First-principles data

WOBr₃ (C2/m), -2% uniaxial strain parallel to [100] by r2SCAN+rVV10 -> atomic volume 24.3 Å³ per atom
Zn₄LaCa (F-43m) by LDA -> atomic volume 18.8 Å³ per atom
Ga₂B₂N₂SbAs (Cm) by BEEF-vdW -> atomic volume 14.5 Å³ per atom
tetragonal YC2 (I4/mmm), +2% uniaxial strain along [110] by r2SCAN -> atomic volume 14.1 Å³ per atom; vs measured: unstrained YC2 (I4/mmm): volume = 13.95 Å³/atom (diffraction)
CdP₂ (I4₁22) by PBEsol -> atomic volume 21.7 Å³ per atom; vs measured: CdP2 (Pna21): volume = 23.07 Å³/atom (diffraction)
Mg₆SSe₂Te₃ (Pm), (100) plane strained biaxially by +1.2% by r2SCAN -> atomic volume 29.4 Å³ per atom
ordered In₀.₆Ga₀.₂Al₀.₂P (Cm) by rev-vdW-DF2 -> atomic volume 24.0 Å³ per atom
WGe₂ (I4/mmm), +0.5% uniaxial strain parallel to [110] by PET-MAD-S 1.6 (machine-learned potential) -> atomic volume 15.1 Å³ per atom
AuAg₂ (I4/mmm) by HSE06 -> atomic volume 17.6 Å³ per atom
SnIn₃AgAu (Pmm2) by HSE06 -> atomic volume 24.6 Å³ per atom
SnSb₂Te₄ (R-3m), (0001) plane strained biaxially by -2.4% by BEEF-vdW -> atomic volume 34.1 Å³ per atom; vs measured: unstrained SnSb2Te4 (R-3m): volume = 31.94 Å³/atom (diffraction)
Mo₄Ta₃ (R3m) by r2SCAN -> atomic volume 16.5 Å³ per atom
double perovskite WMnBa₂O₆ by HSE12s (remark: not the ground state) -> atomic volume 13.7 Å³ per atom
Ta2NbB6 (P6/mmm) by WC -> atomic volume 9.1 Å³ per atom
GaNaSbH (P3m1) by vdW-DF2 -> atomic volume 24.3 Å³ per atom
AlGaCdSSe₃ (P1), (001) plane strained biaxially by -1% by PBEsol -> atomic volume 24.3 Å³ per atom
PbSiC (Imm2) by PET-OMat-S (machine-learned potential) -> atomic volume 19.2 Å³ per atom
V5Mo2 (I4/mmm), at 10 GPa by vdW-DF3-opt1 -> atomic volume 13.0 Å³ per atom
IrAgS₂ (R-3m) by vdW-DF3-opt1 -> atomic volume 17.1 Å³ per atom
ZrO2 (P42/nmc) by SCAN+rVV10 -> atomic volume 11.2 Å³ per atom; vs measured: volume = 11.16 Å³/atom (diffraction)
Ga₂CaSi₂ (P-3m1) by AM05 -> atomic volume 20.5 Å³ per atom
InRhPdZn (F-43m) by HSE06 -> atomic volume 15.3 Å³ per atom
BaV2PdO8 (P-3) by r2SCAN+D3(BJ)-ATM -> atomic volume 13.9 Å³ per atom
ZnAuSr₂ (Amm2) by PBEsol -> atomic volume 29.1 Å³ per atom